[DFT (PBE)] Cr2AlB2 MAB phase, (100) biaxial strain, ε = +1%: mean density of states in a window of roughly ±0.2 eV centred on EF = 0.491 states/eV per atom
[DFT (PBEsol)] ZrNbRe2 in C2/m: calculated Eg = 0.0 eV
[MEAM (force field)] elemental iron (Fe) in I4/mmm, (100) biaxial strain, ε = -1%: mean atomic volume = 12 Å³ per atom [measured: unstrained Fe (Im-3m): volume = 11.70 Å³/atom (8 K, diffraction)]
[DFT (PBE)] VNbSe4 in P-6m2: mean density of states in a window of roughly ±0.2 eV centred on EF = 0.611 states/eV per atom, DOS spin polarization near EF = -17.18 %, maximum site-projected spin moment = 1.223 μB